* monoclinic TlRbTeSe₄ [Cm, no. 8]: GGA-PBEsol (remark: without LO-TO splitting) highest-frequency Γ mode without LO–TO splitting 236 cm-1
* rhombohedral CdMgSeTe [R3m, no. 160]: GGA-PBEsol (remark: without LO-TO splitting) highest-frequency Γ mode without LO–TO splitting 245 cm-1
* Hf3Al2B4 [R32], +1.6% uniaxial strain along [1-100]: r²SCAN (remark: without LO-TO splitting) highest-frequency Γ mode without LO–TO splitting 731 cm-1
* Ba2CaWO6 [C2/m], -2% uniaxial strain along [001]: r²SCAN (remark: without LO-TO splitting) highest-frequency Γ mode without LO–TO splitting 840 cm-1; vs measured: unstrained Ba2CaWO6 (I4/m): highest zone-centre phonon 834 cm⁻¹ (powder, Raman)
* cubic V-Pd compound VPd₇ [Fm3̄m, no. 225]: GGA-PBEsol (remark: without LO-TO splitting) highest-frequency Γ mode without LO–TO splitting 244 cm-1
* rhombohedral HgPb₄Se₃Te₂ [R3m, no. 160]: HSE (remark: without LO-TO splitting) highest-frequency Γ mode without LO–TO splitting 144 cm-1
* trigonal ordered GaSe₀.₅S₀.₅ [P3m1, no. 156], uniaxial strain ∥ [11̄00]: +1.5%: r²SCAN+D3(BJ) (remark: without LO-TO splitting) highest-frequency Γ mode without LO–TO splitting 340 cm-1; vs measured: unstrained GaSe0.5S0.5 (alloy, layered hexagonal, P63/mmc): highest zone-centre phonon 340 cm⁻¹ (Raman spectroscopy)
* GaAl2NP2 [P3m1], +0.5% biaxial strain in the (0001) plane: GGA-PBEsol (remark: without LO-TO splitting) highest-frequency Γ mode without LO–TO splitting 572 cm-1
* monoclinic Al₃InP₂Sb₂ [Cm, no. 8]: HSE (remark: without LO-TO splitting) highest-frequency Γ mode without LO–TO splitting 430 cm-1
* BaMg2CdGa [I4mm]: GGA-PBEsol (remark: without LO-TO splitting) highest-frequency Γ mode without LO–TO splitting 220 cm-1
* orthorhombic chromium nitride (Cr₄N) [Cmmm, no. 65], P = 2.5 GPa: HSE (remark: without LO-TO splitting) highest-frequency Γ mode without LO–TO splitting 625 cm-1
* In3AlSb2As2 [R3m]: r²SCAN (remark: without LO-TO splitting) highest-frequency Γ mode without LO–TO splitting 347 cm-1
* tetragonal SnHg₂SiAs₄ [I4̄, no. 82]: PET-MAD-S 1.6 (machine-learned potential) (remark: without LO-TO splitting) highest-frequency Γ mode without LO–TO splitting 354 cm-1
* orthorhombic ordered Hg₀.₅Zn₀.₅Se [Pmc2₁, no. 26]: r²SCAN (remark: without LO-TO splitting) highest-frequency Γ mode without LO–TO splitting 215 cm-1
* hexagonal CaSiTeO₆ [P6̄c2, no. 188], uniaxial strain ∥ [0001]: +3%: GGA-PBEsol (remark: without LO-TO splitting) highest-frequency Γ mode without LO–TO splitting 798 cm-1
* rhombohedral Rb₂CsAsF₆ [R3, no. 146]: SevenNet-0 (machine-learned potential) (remark: without LO-TO splitting) highest-frequency Γ mode without LO–TO splitting 471 cm-1